Calculated properties

| Formula | Space group | Case | Method | Remark | Result | lab value |
|---|---|---|---|---|---|---|
| TiPdGe | F-43m | - | PET-OMat-S (machine-learned potential) | - | volume 17.6 Å³/atom | TiPdGe (P-62m): volume = 15.52 Å³/atom (293 K, diffraction) |
| PdAu2Sn4 | R-3m | +3% uniaxial strain along [0001], other dimensions held | LDA | - | theoretical electronic band gap 0.00 eV | - |
| orthorhombic AlN$_{3}$Sc$_{2}$ | Immm, no. 71 | - | TPSS | - | theoretical minimum direct band gap 1.698 eV | - |
| tetragonal CaLiRbTe$_{2}$ | I-4m2, no. 119 | - | PET-OMAD-S (machine-learned potential) | - | lowest optical phonon frequency at Γ (imaginary shown as negative) 34.93 cm^-1 | - |
| hexagonal AlC$_{2}$Nb$_{4}$P | P-6m2, no. 187 | - | HSE06 | - | ΔE$_{f}$ -0.81 eV atom⁻¹ | - |
| orthorhombic Au$_{6}$In$_{3}$Nb$_{2}$Ta | Cmmm, no. 65 | - | r²SCAN | - | ΔE$_{f}$ -0.13 eV atom⁻¹ | - |
| monoclinic MoPt$_{10}$W | C2/m, no. 12 | - | PET-OMAD-S (machine-learned potential) | - | ΔE$_{f}$ -0.23 eV atom⁻¹ | - |
| orthorhombic ClO$_{2}$Rb | Cmcm, no. 63 | - | r²SCAN | - | longest Cl–X distance (X = first-shell neighbor) 1.573 Å | - |
| orthorhombic La$_{2}$Ni$_{2}$Y | Cmmm, no. 65 | - | MACE-MPA-0 (machine-learned potential) | - | volume 25.1 Å³/atom | - |
| rhombohedral Pb$_{5}$S$_{4}$Se | R3m, no. 160 | - | TPSS | doubtful: it includes the strain energy of another functional's geometry | ΔE$_{f}$ -0.43 eV atom⁻¹ | - |
| PtCoO2 | R-3m | +1.5% biaxial strain in the (10-10) plane | PBEsol | - | volume 10.3 Å³/atom | - |
| cubic AuF$_{6}$Nb | Fm-3m, no. 225 | - | SevenNet-l3i5+D3(BJ) (machine-learned potential) | - | lowest optical phonon frequency at Γ (imaginary shown as negative) -28.99 cm^-1 | - |
| monoclinic BaCd$_{2}$Cs$_{2}$O$_{4}$ | C2/m, no. 12 | - | MACE-MPA-0+D3(BJ) (machine-learned potential) | - | lowest optical phonon frequency at Γ (imaginary shown as negative) 44.08 cm^-1 | - |
| orthorhombic CoHfZn | Cmcm, no. 63 | -0.75% axial strain in the [100] direction | PBEsol | - | density of electronic states g(E) within roughly 0.2 eV on either side of the Fermi level 0.532 states/eV per atom; strain-induced change in total energy 0.417 meV per atom; uniaxial stress σ (positive in tension) -1.214 GPa | - |
| In2Ga2AsP3 | C2 | - | SCAN+rVV10 | - | volume 23.2 Å³/atom | - |
| C15 Pt$_{2}$Sr | - | - | r²SCAN | - | volume 20.0 Å³/atom | - |
| BaNiO3 (barium nickelate) | #186 | - | PBEsol | - | ΔE$_{f}$ -1.81 eV atom⁻¹ | - |
| FeNi4 | Immm | - | HSE06 | - | ΔE$_{f}$ -0.14 eV atom⁻¹ | - |
| monoclinic In$_{2}$Na$_{2}$Se$_{3}$Te | C2, no. 5 | - | r²SCAN | - | volume 32.1 Å³/atom | - |
| hexagonal Ba$_{2}$CuP$_{2}$Zn | P-6m2, no. 187 | - | PBEsol | - | elastic stiffness c13 33.63 GPa; elastic stiffness c33 99.00 GPa; elastic stiffness c44 39.79 GPa; highest spin moment of any atom 0.021 μB; intraband plasma frequency ω$_{p}$ (isotropic average) 2.635 eV; intraband plasma frequency ω$_{p}$ (E ∥ ab) 3.130 eV | - |
| monoclinic Al$_{3}$InS$_{4}$Se$_{2}$ | Cm, no. 8 | - | LDA | doubtful: it includes the strain energy of another functional's geometry | ΔE$_{f}$ -0.91 eV atom⁻¹ | - |
| hexagonal CoGeTi | P-62m, no. 189 | -1.2% axial strain in the [11-20] direction | r²SCAN | without LO-TO splitting | highest-frequency Γ mode without LO–TO splitting 322 cm^-1 | - |
| rhombohedral Ag$_{3}$K$_{2}$RbSb$_{2}$ | R-3m, no. 166 | - | r2SCAN-L | - | volume 31.8 Å³/atom | - |
| trigonal S$_{3}$SiTl | P-31m, no. 162 | - | SOGGA | - | theoretical minimum direct band gap 1.035 eV | - |